DFT results

[PET-OMAD-S (machine-learned potential)] Al₃As₄Ga (space group P4̄m2, No. 115): volume = 23 Å³/atom
[r2SCAN+rVV10] C₂PSc₂ (space group I4/mmm, No. 139): volume = 13 Å³/atom
[LDA] rock-salt hafnium(IV) carbide, under 16 GPa: computed band gap = 0.0 eV
[HSE06@PBE] SrClF (space group F-43m): computed band gap = 7.7 eV
[optB86b-vdW] Os (space group P63/mmc), -0.8% biaxial strain in the (0001) plane: volume = 14 Å³/atom; vs measured: unstrained Os (P63/mmc): volume 13.98 Å³/atom (diffraction)
[HSE06@PBE] B3 aluminium arsenide, -0.5% strain applied along the [111] axis: computed band gap = 2.1 eV; vs measured: unstrained AlAs (F-43m): band gap 2.16 eV (approximate)
[PBEsol] AuIn2 (space group Fm-3m), at 4 GPa (remark: without LO-TO splitting): highest zone-center phonon frequency = 136 cm-1
[SCAN] hafnium(IV) selenide (space group P2₁/c, No. 14): computed band gap = 0.7 eV; vs measured: HfSe2 (P-3m1): band gap 1.13 eV (n-type)
[LAK] galena (lead sulphide), biaxially strained by +3% in the (001) plane, cell otherwise fixed: energy relative to the unstrained cell = 19.34 meV/atom, mean in-plane stress, positive in tension = 3.362 GPa
[PBE] Ta2Co (space group I4/mcm): volume = 16 Å³/atom; vs measured: volume 15.49 Å³/atom (diffraction)
[PBEsol] fluorite-type PtAl2 (space group Fm-3m), at 4.5 GPa (remark: doubtful): electron-phonon coupling constant λ = 0.399
[PBEsol] Nb (space group Im-3m): density of states within about 0.2 eV of the Fermi level = 1.471 states/eV per atom, mean Fermi velocity = 5.745 10⁵ m/s, elastic constant C11 = 269.0 GPa, elastic constant C12 = 140.5 GPa, Drude plasma energy (mean over directions) = 9.428 eV, resistivity times mean free path, ρλ (mean over directions) = 3.832 10⁻¹⁶ Ω m²; vs measured: C11 245 GPa (bcc), C12 139 GPa (bcc, single crystal), plasma energy 7.91 eV (from infrared Drude fit, optical), product of resistivity and mean free path 3.72 10⁻¹⁶ Ω m² (the material constant of Mayadas et al.)